DFT results

GGA-PBEsol predicts that Al1 As1 Ga1 N1 [#156] (in the GaAlNP lattice) (remark: doubtful: differences from other cells or methods may come from unequal k-meshes, smearings or other settings) has a lowest optical phonon at the zone centre (negative if imaginary) of 74.54 cm⁻¹.
r²SCAN gives a nanosheet of ordered MoS0.25Se0.25Te1.5 (ε_biax = -3% in plane) (remark: doubtful) a work function of 4.7 eV.
PBE+D3(BJ) gives Na2La2SbCl5 [I4/mmm] (at 4 GPa) a lattice constant a of 5.848 Å, a lattice constant c of 16.87 Å, a density of 3.585 g/cm³, a mean distance to the nearest neighbour of 2.802 Å, a shortest distance from Na to its first shell of neighbours of 2.988 Å and a longest distance from Na to its first shell of neighbours of 3.315 Å.
GGA-PBEsol predicts that O5 Sn1 W1 [#107] has an energy of formation of -1.7 eV/atom.
PBE+D3(BJ) predicts that Mo2Se3Te [P3m1] (+1.6% biaxial strain in the (0001) plane) (remark: doubtful) has a mean electronic relative permittivity of 15.75 and a long-wavelength refractive index (mean over directions) of 3.969.
GGA-PBEsol gives CsCl-type MgEr a volume of 27 Å³/atom. In experiments on it, the volume is 26.49 Å³/atom (diffraction).
GGA-PBEsol gives NaScBi2As2 [Pmm2] a calculated band gap of 0.0 eV.
PET-OMat-S (machine-learned potential) gives Al1 Ba2 Se6 Ta1 [#123] (remark: without LO-TO splitting) a top optical phonon of 211 cm-1.